Computed values

Hf3CoGe3 (hafnium cobalt germanide) (space group #12) was studied in DFT (r2SCAN), where its magnetic moment equals 0.00 μB/atom.
orthorhombic perovskite SrPbO3 was studied in DFT (PBEsol), where its formation energy equals -1.80 eV/atom. In the lab, SrPbO3 (Pnma) shows a formation enthalpy of -949.4 kJ/mol, or -1.968 eV/atom (powder, 298.15 K, isoperibol solution calorimetry in 6M HCl).